| Compound | Space group | Case | expt. | Method | Remark | Volume [Å³/atom] |
|---|---|---|---|---|---|---|
| AgAuCu4 | C2/m | 2 + 2 superlattice | - | DFT-r2SCAN | - | 14 |
| Cu3Ag3Sn2 | Pmm2 | 1 + 1 superlattice | - | DFT-PBEsol | - | 16 |
| ordered LaCN₂Br₀.₅Cl₀.₅ | Pm | 1 + 1 superlattice | - | DFT-r2SCAN | - | 17 |
| AuO (gold oxide) | C2/m | - | - | vdW-DF-C09 | - | 14 |
| Lu₂MnNi₂ intermetallic | Immm | - | - | DFT-PBEsol | - | 17 |
| Ru2BiSb | P21/c | 2 + 2 superlattice | - | DFT-r2SCAN | - | 19 |
| Ta2Mo3W3 | Pmmm | 1 + 1 superlattice | - | DFT-HSE06 | - | 16 |
| Gd₂NiZn₃ intermetallic | Pmm2 | - | - | DFT-PBEsol | - | 19 |
| ordered CoZnSn₀.₅Ge₀.₅ | Amm2 | 1 + 1 superlattice | - | MACE-MPA-0 (machine-learned potential) | - | 16 |
| AlN (aluminum nitride) | F4̄3m | - | AlN (P63mc): volume = 10.43 Å³/atom (diffraction) | PET-MAD-S 1.6 (machine-learned potential) | - | 10 |
| rutile-type CaBr₂ | - | - | CaBr2 (Pnnm): volume = 32.74 Å³/atom (diffraction) | SevenNet-l3i5 (machine-learned potential) | - | 35 |
| ordered PbSe₀.₅S₀.₅ | R3̄m | 1 + 1 superlattice | - | DFT-PBEsol | - | 27 |
| NbRuCoAl intermetallic | F4̄3m | - | - | DFT-r2SCAN | - | 14 |
| ScPtPdZn intermetallic | I4̄m2 | - | - | DFT-r2SCAN | - | 16 |
| Sn₃Pb₃S₂Te₄ | Pm | - | - | DFT-HSE06 | - | 31 |
| Ti₃Sn intermetallic | Pm3̄n | - | - | r2SCAN+rVV10 | - | 18 |
| IrSi2 | C2/m | - | - | DFT-PBEsol | - | 15 |
| YGaGe (yttrium gallium germanide) | P2/m | 1 + 1 superlattice | - | DFT-PBEsol | - | 21 |
| CoIrNiPtCu₆ | P1 | 2 + 2 superlattice | - | DFT-PBEsol | - | 12 |
| Co4LiGaGe2 | P4/mmm | 1 + 1 superlattice | - | DFT-PBEsol | - | 11 |
| LaTiGe (lanthanum titanium germanide) | P4/nmm | - | - | PET-OMat-S (machine-learned potential) | - | 24 |
| ordered Ta₀.₅Nb₀.₅Pd₃ | Pmm2 | 1 + 1 superlattice | - | DFT-r2SCAN | - | 15 |
| delta-AuSn | - | - | volume = 22.35 Å³/atom (diffraction) | AM05 | - | 22 |
| B1 InSe | - | - | - | rSCAN | - | 25 |
| C11b Cr₂Al | - | - | - | PET-OMat-S (machine-learned potential) | - | 13 |
| Nb₂C (niobium carbide) | P3̄m1 | - | - | PET-OMat-S (machine-learned potential) | - | 14 |
| MnRuP4 | P2/m | - | - | DFT-r2SCAN | - | 14 |
| LuSe | P63/mmc | - | LuSe (Fm-3m): volume = 21.67 Å³/atom (diffraction) | PET-MAD-S 1.6 (machine-learned potential) | - | 22 |
| LiIr₂Sn₂ intermetallic | Pmmn | - | - | DFT-r2SCAN | - | 18 |
| Mo2RhCo | I4/mmm | - | - | r2SCAN+rVV10 | - | 14 |
| NbNiPt | Pmmn | 2 + 2 superlattice | - | DFT-PBEsol | - | 14 |
| NdCd intermetallic | Pm3̄m | - | - | HISS | doubtful: the run may have ended in a false, metastable or unconverged electronic or spin state | 33 |